First-principles data

- KLiTaNbO6 (R3): DFT-PBEsol mean atomic volume 12 Å³/atom
- monoclinic Li₅SbO₅ (C2/m, #12), +3% uniaxial strain along [001]: DFT-PBE (remark: doubtful) harmonic mean of the directional hole effective masses 2.224 m₀
- B2 AlCo (Pm3̄m, #221): DFT-PBEsol mean atomic volume 11 Å³/atom
- CdSc4Te7 (P-3m1): rev-vdW-DF2 density 5.547 g cm⁻³, ⟨d_NN⟩ 2.896 Å, cell length a 4.147 Å, lattice constant c 23.83 Å, average nearest-neighbor distance at the 6-coordinate Cd site 3.013 Å
- θ-TaN: DFT-r2SCAN mean atomic volume 11 Å³/atom; vs experimental value: volume 10.78 Å³/atom (diffraction)
- tetragonal Ni₃Pd₃FeMn (P4̄m2, #115), +1% biaxial strain in the (001) plane, other dimensions held: DFT-PBEsol net magnetization 1.2 μB/atom
- rhombohedral ordered Ga₀.₂Al₀.₈P₀.₈As₀.₂ (R3m, #160), at 4 GPa: PET-OMat-S (machine-learned potential) mean atomic volume 20 Å³/atom
- cubic BaCl₂ (Fm3̄m, #225), +1.5% uniaxial strain along [001], other dimensions held: DFT-PBE calculated direct gap E_g,dir 5.581 eV
- rhombohedral BiIn (R3̄m, #166): DFT-PBE DOS within ~0.2 eV of E_F 0.608 states/eV per atom, average band velocity magnitude at E_F 10.71 10⁵ m/s, energy per atom referenced to the F4̄3m structure 63.33 meV atom⁻¹
- tetragonal ordered W₀.₅Mo₀.₅Si₂ (P4/mmm, #123), +1% uniaxial strain along [110]: DFT-PBEsol mean atomic volume 13 Å³/atom
- hexagonal ordered InGa₀.₅Al₀.₅O₃ (P6̄m2, #187): DFT-PBE cell length a 3.329 Å, lattice constant c 12.12 Å, density 6.028 g cm⁻³, ⟨d_NN⟩ 1.985 Å, shortest In–neighbor distance in the first coordination shell 2.207 Å, longest In bond length in the first coordination shell 2.208 Å
- cubic ZrN (Fm3̄m, #225), on the lattice of TiN: revPBE DOS within ~0.2 eV of E_F 0.257 states/eV per atom, average band velocity magnitude at E_F 12.24 10⁵ m/s
- orthorhombic Nb₂ZrPb₃O₉ (Cmmm, #65): DFT (LDA) calculated band gap E_g 0.0 eV
- monoclinic Cd₂SeSO₈ (Pm, #6), +2% biaxial strain in the (001) plane, other dimensions held: SevenNet-0 (machine-learned potential) strain energy 4.292 meV atom⁻¹, average of the two in-plane principal stresses (tension taken as positive) 2.384 GPa
- orthorhombic Hg₆SeTe₅ (Cmmm, #65): PET-MAD-S 1.6 (machine-learned potential) formation enthalpy -0.1 eV per atom
- orthorhombic GeSi₂N₄ (Imma, #74), +0.8% biaxial strain in the (001) plane: DFT-PBEsol calculated direct gap E_g,dir 1.816 eV
- tetragonal InYN₂ (P4/nmm, #129), +0.8% uniaxial strain along [110]: PET-MAD-S 1.6+D3(BJ) (machine-learned potential) mean atomic volume 14 Å³/atom
- trigonal AlCuPt (P3m1, #156), at 9 GPa: DFT-PBEsol DOS within ~0.2 eV of E_F 0.456 states/eV per atom, average band velocity magnitude at E_F 6.957 10⁵ m/s
- thortveitite-type In₂Ge₂O₇ (C2/m, #12), +5.4% shear strain between [100] and [010]: DFT-PBEsol ⟨d_NN⟩ 1.819 Å, shortest O–neighbor distance in the first coordination shell 1.734 Å, longest O bond length in the first coordination shell 1.768 Å
- trigonal HfSiO₄ (P3̄m1, #164): DFT-PBE mean atomic volume 23 Å³/atom; vs experimental value: HfSiO4 (I41/amd): volume 10.73 Å³/atom (diffraction)
- monoclinic Al₃Cu₂Ag (P2/m, #10): PET-OMat-S (machine-learned potential) mean atomic volume 15 Å³/atom
- orthorhombic PtIrReV (Pmm2, #25), -3% biaxial strain in the (001) plane: DFT-PBE cell length a 2.643 Å, unit-cell edge length b 4.264 Å, lattice constant c 4.918 Å, density 18.71 g cm⁻³, ⟨d_NN⟩ 2.637 Å, shortest Pt–neighbor distance in the first coordination shell 2.641 Å
- C15 MgZn2 (Fd-3m): MACE-MPA-0 (machine-learned potential) mean atomic volume 17 Å³/atom; vs experimental value: MgZn2 (P63/mmc): volume 16.23 Å³/atom (diffraction)
- orthorhombic TiGeO₄ (Pnc2, #30), on the lattice of SnGeO4: DFT-PBEsol electron band mass 1.23 m₀